When the (001) facet of TaLuPbSrO₆ (P2₁) is calculated with r2SCAN, the surface energy per unit area is 0.80 J/m^2.

We ran r2SCAN on the (102) facet of MnZnS₂ (I4̄2d) and found that its ionization potential (IP) is 6.13 eV.

We ran PBEsol on GaTi₂B (P6₃/mmc) and found that its bulk modulus B is 122 GPa.

When Mo₃BaS₆ (Amm2) is calculated with r2SCAN, the atomic volume is 22.6 A^3/atom.

When W₂ZrN₄ (Pbcn) is calculated with r2SCAN, the ΔEf is -1.13 eV/atom.

We ran HSE06 on SnICl (Pnma) and found that its theoretical lowest direct bandgap is 3.06 eV and its theoretical electronic band gap Eg with SOC included is 2.82 eV.

We ran r2SCAN+U on TiZrCu₂Gd₂La₂O₁₂ (P2₁) and found that its magnetic moment per atom is 0.00 μ_B/atom.

When Pd4Cu2AgH3 (I4mm) is calculated with anisotropic Eliashberg theory in PBEsol, the superconducting critical temperature Tc (anisotropic Migdal–Eliashberg) is 0.3 K.

We ran phonons alone in r2SCAN, at 300 K on HfScN₂ (I4₁/amd) and found that its mean free path of conduction electrons at room temperature with the r2SCAN meta-GGA is 9.6 nm.

We ran r2SCAN+rVV10 on the (011) facet of Na₇Ge₃Se₇ (P1̄) and found that its surface energy per unit area is 0.36 J/m^2.

We ran r2SCAN+rVV10 on Y₃BaTe₄ (R3̄m) and found that its ΔEf is -1.68 eV/atom.

We ran r2SCANh, of the electrons alone, at long wavelengths on magnesium tungstate (P1̄) and found that its RI is 1.892 and its Δn is 0.215. In experiments on MgWO4 (P2/c), the refractive index is 2.016 (at 1064 nm, middle principal value, prisms).

We ran r2SCAN on Zr₃Sc₄Ge₂N₁₀ (P3̄m1) and found that its atomic volume is 11.8 A^3/atom.

We ran HSE06 on CaB6O4N4 (C2/c) and found that its ΔEf is -2.00 eV/atom.

When scheelite YLF is calculated with HSE06, the κph(300 K) along a from HSE06 Boltzmann transport calculations is 4.81 W m-1 K-1, the b-axis lattice thermal conductivity at room temperature (HSE06, phonon BTE) is 4.81 W m-1 K-1, the BTE-predicted c-direction phonon thermal conductivity κph at room temperature in HSE06 is 6.21 W m-1 K-1, the κ-weighted median phonon MFP (HSE06, BTE, 300 K) is 27.0 nm, the average lattice thermal conductivity without isotope scattering at room temperature from the Boltzmann transport equation using HSE06 is 5.29 W m-1 K-1 and the Γ_4ph/Γ_total of heat-carrying modes (300 K, BTE, HSE06) is 7.0 %. Measurements on it find a thermal conductivity of 5.3 W/(m K) (in the basal plane, 300 K) and a thermal conductivity of 7.2 W/(m K) (along c, 300 K).

When Pt₂MnCaO₆ (P2/m) (temperature: 300) is calculated with Boltzmann equation in PET-OMat, on a structure that the potential relaxed and DFT didn't, the coherence (tunnelling) conductivity normalised to total κL at room temperature (BTE, MLIP force constants) is 2.40 %, the relative contribution of four-phonon processes to the scattering of heat-carrying modes at room temperature, from the Boltzmann transport equation with a machine-learned potential is 4.3 %, the MFP below which phonons contribute 50% of κ_lat at room temperature (ML potential, BTE) is 65.4 nm, the phonon thermal conductivity along a at room temperature from the BTE with MLIP force constants is 15.91 W m-1 K-1, the κL along b at room temperature (BTE, MLIP) is 9.24 W m-1 K-1 and the MLIP-based BTE lattice thermal conductivity along c at room temperature is 12.87 W m-1 K-1.

We ran r2SCAN on the (221) facet of Re₂VTa (Fm3̄m) and found that its workfunction is 4.34 eV.

We ran HSE06 on HfGe4S6 (R3c) and found that its theoretical E_gap is 1.67 eV.

When SnSrTeO₆ (P312) is calculated with Boltzmann equation in r2SCAN, the κph anisotropy ratio (max/min, 300 K, r2SCAN-BTE) is 2.28, the r2SCAN BTE phonon thermal conductivity κph in the direction of poorest heat conduction at room temperature is 4.36 W m-1 K-1, the mean phonon Γ/ω (r2SCAN, 300 K) is 1.0 % and the directionally averaged lattice thermal conductivity κL at room temperature from the r2SCAN phonon BTE is 8.09 W m-1 K-1.

When Ca3Mg6Si5 (P63/m) is calculated with r2SCAN, the atomic volume is 21.6 A^3/atom.

When rock-salt dysprosium bismuthide is calculated with r2SCAN+rVV10, the density is 10.00 g/cm3, the energy above the lowest-energy combination of other phases is -271 meV per atom and the Fermi-level density of states is 0.12 per eV per atom.

We ran r2SCAN on Mn₂Pb₇Si₆O₂₁ (P1̄) and found that its theoretical E_gap is 2.36 eV.

We ran HSE06 on cubic tin dioxide (Pa3̄) and found that its theoretical E_gap is 2.68 eV. Experimentally, SnO2 (phase not stated) has a band gap of 3.5 eV (approximate value, undoped n-type).

We ran HSE06 on Be₂CuAg₃Si₂Se₈ (P4̄) and found that its theoretical E_gap is 2.47 eV.